DFT results

| Formula | Symmetry | System | Theory | Remark | Result | experiment |
|---|---|---|---|---|---|---|
| lithium hydride | I4/mmm | Pb_Li defect, -1% biaxial strain in the (001) plane, 1/27 doping | HSE06 | - | calculated widest gap near the Fermi level 1.083 eV; calculated gap between filled and empty levels 0.000 eV | - |
| B2 IrAl | Pm-3m | (110) surface, 6.3 Å film | PBEsol | - | density of states within about 0.2 eV of the Fermi level 0.505 states/eV per atom | - |
| GaAl5Sb6 | Pm | neutral Sb vacancy (site 6 of 6), 24-atom cell, from the pure elements | revTPSS | doubtful: it includes the strain energy of another functional's geometry | formation energy 3.23 eV | - |
| Mg3Sn | - | (0001) film, about 10 Å thick, with Ag for the outermost Mg | PBEsol | - | work function 4.47 eV | - |
| CdCl2-type nickel(II) iodide | R-3m | nanosheet, 3 layers thick | PBE+D3(BJ) | not the ground state | net magnetic moment 0.67 μB/atom | - |
| alpha-titanium | - | neutral V_Ti defect, 36-atom host supercell, chemical potentials taken from the elemental phases | PBE | - | formation energy 2.10 eV | Ti (P63/mmc): vacancy formation energy = 1.27 eV |
| MoRuP | P-62m | (10-10) surface, 10.5 Å film | r²SCAN+rVV10 | - | density of states within about 0.2 eV of the Fermi level 0.849 states/eV per atom | - |
| HfCdCl6 | R3 | nanosheet, 1-layer-thick film | PBE+D3(BJ) | - | cleavage energy 0.17 J/m2 | - |
| Si3H | - | nanosheet, H → Br in the outermost H layer | TPSS | - | ionization energy 5.18 eV | - |
| In2CS | R3m | (11-20) surface, 7.6 Å film | rSCAN | doubtful: it includes the strain energy of another functional's geometry | surface energy 0.88 J/m2 | - |
| ruthenium metal | - | (0001) surface, thickness t = 10.7 Å | PBE | - | work function 4.92 eV | work function = 5.4 eV ((0001) face) |
| HfTaSe4 | P2/m | - | LDA | - | density of states within about 0.2 eV of the Fermi level 0.367 states/eV per atom | - |